At the r2SCAN+rVV10 level, tetragonal CaPt$_{2}$GeSi in P4/nmm shows a calculated band gap of 0.00 eV.
According to MS2, monoclinic Ge$_{4}$Si$_{5}$C$_{3}$ in Cm has a calculated band gap of 0.00 eV.
According to DFT-HSE06, triclinic C$_{12}$H$_{36}$Cl$_{12}$O$_{6}$S$_{6}$Tc$_{3}$ in P$\bar{1}$ has a calculated band gap of 3.13 eV.
At the AM05 level, tetragonal SrBi$_{4}$O$_{6}$Br$_{2}$ in I4/mmm shows a calculated band gap of 0.00 eV.
Experimentally, unstrained Ag3AsO4 (P-43n) has a band gap of 1.55 eV (powder, diffuse reflectance). According to DFT-HSE06, cubic Ag$_{3}$AsO$_{4}$ in P$\bar{4}$3n (-1% biaxial strain in the (001) plane) (remark: doubtful) has a calculated band gap of 1.19 eV.
According to sX-LDA, monoclinic RhMnNi$_{2}$Se$_{8}$ in C2/m (at 4 GPa) (remark: not the ground state; doubtful) has a calculated band gap of 0.00 eV.
According to evGW0@r2SCAN, Sr2CuO2I in R-3m (-1.6% biaxial strain in the (0001) plane) has a calculated band gap of 4.17 eV.
According to DFT-HSE06, monoclinic K$_{2}$Li$_{2}$HfS$_{4}$ in C2/m (+3.38% shear strain between [010] and [001]) has a calculated band gap of 2.46 eV.
At the BLYP level, tetragonal Y$_{2}$ScBN$_{4}$ in I$\bar{4}$m2 shows a calculated band gap of 0.00 eV.
At the DFT-r2SCAN level, Cu6BiSbSe8 in Amm2 shows a calculated band gap of 0.00 eV.
In experiments on Xe (Fm-3m), the optical gap is 8.37 eV (n=1 exciton in vacuum-ultraviolet absorption). At the DFT-r2SCAN level, cubic Xe in Im$\bar{3}$m shows a calculated band gap of 6.94 eV.
At the DFT-r2SCAN level, ScHfIrCo in F-43m (-1% biaxial strain in the (110) plane) shows a calculated band gap of 0.00 eV.
According to DSH, BaSrCa2As2O in I4mm has a calculated band gap of 1.62 eV.
At the DFT-HSE06 level, Au2HgSiSSe3 in Cm (remark: doubtful: it relaxed to a cell whose proportions differ from the given one's by over 8%) shows a calculated band gap of 1.63 eV.
According to DFT-r2SCAN, trigonal HfTi$_{3}$C$_{2}$Se$_{2}$ in P3m1 has a calculated band gap of 0.00 eV.
At the DFT-PBEsol level, rhombohedral ZnIn$_{4}$P$_{4}$Se in R3m (on the lattice of ZnIn4P4S) shows a calculated band gap of 0.62 eV.
At the DFT-PBEsol level, triclinic Pd$_{6}$CuAuIn$_{2}$ in P$\bar{1}$ (-1.6% biaxial strain in the (001) plane) shows a calculated band gap of 0.00 eV.
In experiments on unstrained V2O5 (orthorhombic layered (Pmmn)), the optical gap is 2.38 eV (optical reflectance). According to DFT-HSE06, orthorhombic V$_{2}$O$_{5}$ in Pbam (+3% shear strain between [010] and [001]) has a calculated band gap of 2.50 eV.
According to r2SCAN+rVV10, triclinic C$_{10}$H$_{6}$Se$_{2}$ in P$\bar{1}$ (at 0.5 GPa) has a calculated band gap of 2.22 eV.
Experiment gives unstrained ZnS (β, F-43m) a band gap of 3.6 eV (0 K). At the DFT-HSE06 level, 15R-ZnS in R3m (+0.75% shear strain between [1-100] and [11-20]) shows a calculated band gap of 3.43 eV.
According to BLYP, orthorhombic Cu2HgSnTe4 in Fmm2 has a calculated band gap of 0.00 eV.
According to optB88-vdW, GaAs5 in Cc (at 6 GPa) has a calculated band gap of 0.00 eV.
At the PBE0@PBE level, tetragonal SrCaHf$_{2}$O$_{6}$ in P4/mmm (on the lattice of SrPbHf2O6) shows a calculated band gap of 6.25 eV.
According to BEEF-vdW, tetragonal NaClF in I4/mmm has a calculated band gap of 2.03 eV.
According to HISS, triclinic C$_{4}$H$_{5}$BrClN$_{3}$ in P$\bar{1}$ has a calculated band gap of 3.82 eV.
Experimentally, NbTe2 (C2/m) has a band gap of 0 eV (a metal, no gap). According to DFT-HSE06, 1T-NbTe$_{2}$ has a calculated band gap of 0.00 eV.
According to HSE06+D3(BJ), C7H4Cl2O in P21 has a calculated band gap of 3.67 eV.
According to PBE0, trigonal Ga$_{7}$AlSe$_{5}$S$_{3}$ in P3m1 has a calculated band gap of 2.76 eV.
When CaSe (NaCl type, Fm-3m) is measured, the band gap is 3.85 eV (single crystal, 2 K, indirect, X conduction band to Gamma valence band). At the evGW0@r2SCAN level, CaSe in P63/mmc shows a calculated band gap of 3.45 eV.
At the DFT (LDA) level, rhombohedral Cd$_{3}$HgS$_{2}$Se$_{2}$ in R3m (+1.6% biaxial strain in the (11-20) plane) (remark: doubtful: the gap is so narrow that the bands may be crossed or inverted) shows a calculated band gap of 0.03 eV.
At the r2SCAN+D3(BJ) level, orthorhombic Ca$_{2}$LaAgSe$_{4}$ in Cmmm shows a calculated band gap of 2.06 eV.
As measured, AsS (realgar, P21/c) at ambient pressure has a band gap of 2.5 eV. At the HSE06+D3(BJ) level, monoclinic AsS in C2/c (at 3 GPa) shows a calculated band gap of 1.93 eV.